DFT results

formula, space group, system, functional, result, lab value
PtSeSO8, Cm, -1.6% biaxial strain in the (010) plane, r²SCAN+D3(BJ), longest distance from O to its first shell of neighbours 1.717 Å, -
Sn2Nb2O7, C2/m, -, hybrid DFT (HSE06), calculated band gap 2.5 eV, "Sn2Nb2O7 (pyrochlore, cubic, Fd-3m): band gap 2.22 eV (powder, UV-vis diffuse reflectance)"
PrMn2Ge2, I4/mmm, -, PBEsol+U, net moment 1.2 μB/atom, "saturation moment per atom 0.78 μB (ThCr2Si2 type, powder, 4.2 K, at 20 kOe, Faraday method)"
LiTiRuP, F-43m, -, M08-SO, calculated smallest direct gap 4.860 eV, -
TiSn3C4, P3m1, -, HISS, calculated band gap 1.7 eV, -
Ti3InO, Pm-3m, -, DFT (PBEsol), density of states within about 0.4 eV of the Fermi level 1.178 states/eV per atom; spin polarisation near the Fermi level 6.10 %; largest spin moment on one atom 0.283 μB, -
ordered InP0.75As0.25, P3m1, -, DFT (LDA), calculated band gap 0.3 eV, -
Nb3Co2Cu, P-3m1, -2% uniaxial strain along [11-20], HISS, volume 14 Å³/atom, -